First-principles data

Crystal & Symmetry & System & Method & Remark & Result & experiment \\
\hline
Ta$_2$W$_2$Mo & Fmm2 & - & DFT-PBEsol & - & a-axis length 3.176 angstrom; lattice parameter b 4.563 angstrom; lattice parameter c 22.53 angstrom; density 16.79 g cm⁻³; average nearest-neighbor distance 2.722 angstrom; minimum distance from Ta to its nearest neighbors 2.752 angstrom & - \\
HfZrO$_3$S & Pmm2 & keeping the HfZrO$_3$Se lattice & MACE-MPA-0+D3(BJ) (machine-learned potential) & - & VRH shear modulus G 34.51 GPa; Hill-averaged Young's modulus 86.04 GPa; ν$_{VRH}$ 0.246; polycrystalline longitudinal sound velocity 4.124 km s⁻¹; polycrystalline transverse sound velocity 2.393 km s⁻¹; θ$_D$^el 313.3 K & - \\
MnZnTe$_2$ & R3m & - & DFT-PBEsol & not the ground state & magnetization M 1.24 μB per atom & - \\
Zr$_2$CSi & Pmmn & P = 3 GPa & DFT-r2SCAN & - & a-axis length 3.310 angstrom; lattice parameter b 5.128 angstrom; lattice parameter c 7.525 angstrom; density 5.787 g cm⁻³; average nearest-neighbor distance 2.371 angstrom; minimum distance from C to its nearest neighbors 2.290 angstrom & - \\
Cs$_2$Pb$_2$Cl$_3$Br$_3$ & Pmmm & uniaxially strained by +2.4% along [010] & SevenNet-0 (machine-learned potential) & - & volume 41.2 A^3/atom & - \\
Te (tellurium) & Pm-3m & - & DFT-PBE & - & volume 33.2 A^3/atom & Te (P3121): volume = 33.94 Å³/atom (diffraction) \\
WZrS3Te & P-6m2 & - & PBE+D3(BJ) & - & volume 20.5 A^3/atom & - \\
CuAlCr$_4$S$_8$ & F-43m & - & DFT-PBE & - & volume 17.7 A^3/atom & - \\
LaOH & Fddd & P = 6 GPa & r2SCAN+SOC & - & volume 16.4 A^3/atom & - \\
ordered Ga$_{0.75}$Al$_{0.25}$As & P-4m2 & +1% (001) biaxial strain & PET-OMat-S (machine-learned potential) & - & frequency of the lowest Γ-point optical mode (negative values denote imaginary frequencies) 65.86 cm⁻¹ & - \\
MnFeCo2Ni4 & Pmm2 & +1% uniaxial strain along [001], other dimensions held & DFT-PBEsol & - & magnetization M 1.31 μB per atom & - \\
ZrSSe & - & ultrathin sheet, +1% equibiaxial in-plane strain & HSE06@PBE & - & calculated energy band gap 1.67 eV & - \\
YPd$_2$Sb$_2$ & P4/nmm & - & PET-MAD-S 1.6 (machine-learned potential) & - & volume 22.1 A^3/atom & - \\
BaGaGeH & P3m1 & +3% biaxial strain in the (11-20) plane & DFT-r2SCAN & - & frequency of the lowest Γ-point optical mode (negative values denote imaginary frequencies) 88.44 cm⁻¹ & - \\
CoPd$_2$Si$_6$ & P-3m1 & - & DFT-PBEsol & - & formation energy from the elements -0.39 eV/atom & - \\
MgCd$_2$ZnO$_4$ & P3m1 & -1% (11-20) biaxial strain & DFT-PBE & - & volume 14.5 A^3/atom & - \\